Computed values

trigonal Pb5CdSe3Te3 (space group P3m1, No. 156), -4.5% biaxial strain parallel to (11-20) / PBEsol / volume: 28.2 Å³ per atom
USn (space group Pm-3m) / HSE03 / volume: 26.6 Å³ per atom
double perovskite Ca3WO6 / HSE06 / volume: 12.9 Å³ per atom [measured: volume 12.91 Å³/atom (diffraction)]
rhombohedral Mg2PbBe2Te5 (space group R3m, No. 160) / r2SCAN / volume: 31.0 Å³ per atom
trigonal W2SSe3 (space group P3m1, No. 156) / r2SCAN+D3(BJ) / volume: 19.9 Å³ per atom
tetragonal RuBi4Br2 (space group I4/m, No. 87), +1% biaxial strain parallel to (110) / PET-OMat-S+D3(BJ) (machine-learned potential) (remark: doubtful: the cells may differ in a second way, such as a distortion that only some of them made, so their differences needn't come from the stated change) / volume: 30.1 Å³ per atom
tetragonal LiHg2TlSe4 (space group I-42m, No. 121) / PBEsol / volume: 27.9 Å³ per atom
monoclinic PtMoS4 (space group C2/m, No. 12) / GFN1-xTB (tight binding) (remark: doubtful: it relaxed to a cell whose proportions differ from the given one's by over 8%) / volume: 17.4 Å³ per atom
rhombohedral V5CN4 (space group R-3m, No. 166) / LDA / volume: 8.3 Å³ per atom
tetragonal NiAg6Al (space group P4/mmm, No. 123) / HSE06 / volume: 16.3 Å³ per atom
tetragonal Ti2Ag (space group I4/mmm, No. 139), uniaxially strained by -1.5% along [001] / r2SCAN / volume: 17.0 Å³ per atom
tetragonal SrCu2GeO4 (space group I-42m, No. 121) / TM / volume: 12.5 Å³ per atom
Mo3ReS6Te2 (space group Cm) / r2SCAN+D3(BJ) / volume: 19.8 Å³ per atom
monoclinic Ba4Sn3Ge9 (space group Cm, No. 8), uniaxially strained by -1.6% along [001] / r2SCAN / volume: 26.5 Å³ per atom
triclinic C5H4N2O3Se2 (space group P-1, No. 2) / rVV10 / volume: 11.8 Å³ per atom
cubic NaBaTiBiO6 (space group F-43m, No. 216) / PBEsol / volume: 13.2 Å³ per atom
BAlPSb (space group Fmm2) / PBEsol / volume: 18.9 Å³ per atom
Ga3NP2 (space group P3m1) / PBEsol / volume: 17.1 Å³ per atom
rhombohedral Ba2BiTaO6, 2 GPa / HSE06 / volume: 15.5 Å³ per atom
orthorhombic CdAsP (space group I212121, No. 24) / PET-OMat-S (machine-learned potential) / volume: 24.8 Å³ per atom
monoclinic AgGaSe2O8 (space group C2/m, No. 12), uniaxially strained by +1.2% along [001] / MACE-MPA-0 (machine-learned potential) / volume: 15.2 Å³ per atom
NaSnH (space group P21/m) / r2SCAN / volume: 21.5 Å³ per atom
rhombohedral Mg3Y2O6 (space group R3m, No. 160) / HSE06 / volume: 13.6 Å³ per atom
tetragonal SrY2F8 (space group P4/mmm, No. 123) / PBEsol / volume: 15.2 Å³ per atom
rhombohedral Al7P2As3Bi2 (space group R3m, No. 160), +1.6% biaxial strain parallel to (0001) / PBEsol / volume: 25.0 Å³ per atom
In6O3N2 (space group C2/m) / vdW-DF3-opt2 / volume: 15.4 Å³ per atom
tetragonal YbLa2O4I (space group P4/mmm, No. 123), +2% biaxial strain parallel to (001) / PET-OMat-S (machine-learned potential) / volume: 20.3 Å³ per atom
rhombohedral KNa2YCl6 (space group R3, No. 146), +3% biaxial strain parallel to (0001) / MACE-MPA-0 (machine-learned potential) / volume: 30.6 Å³ per atom
MoNi4 (space group R-3m) / r2SCAN / volume: 11.8 Å³ per atom [measured: MoNi4 (I4/m): volume 11.66 Å³/atom (diffraction)]
tetragonal Pt2NiAl3 (space group P4/mmm, No. 123) / PBEsol / volume: 13.5 Å³ per atom
trigonal Al2TeO6 (space group P-31m, No. 162), +1.5% biaxial strain parallel to (11-20) / r2SCAN / volume: 9.4 Å³ per atom
hexagonal Cs4RbKAs2 (space group P-6m2, No. 187) / PET-MAD-S 1.6 (machine-learned potential) / volume: 45.3 Å³ per atom